DFT results

Task: estimate the r²SCAN result for InBi (P4/nmm) (+2% uniaxial strain along [110]).
Answer: average volume per atom 31.5 Å^3/atom
As measured, unstrained InBi (P4/nmm) has a volume of 29.88 Å³/atom (diffraction).

Task: estimate the r²SCAN result for La3Fe2N6 (I4/mmm) (on the lattice of La3V2N6).
Answer: N(E) within ~0.4 eV of E_F 0.337 states/eV per atom, spin polarisation near the Fermi level 15.82 % and largest local spin magnetic moment μ_spin 2.687 μ_B

Q: What does HSE give for BiLuC3N6 (R3) ((0001) biaxial strain, ε = -2%) (remark: doubtful)?
A: The harmonic mean of the directional hole effective masses is 2.380 m0.

Q: What does HSE give for CoReGe (P-62m)?
A: The computed bandgap is 0.00 eV.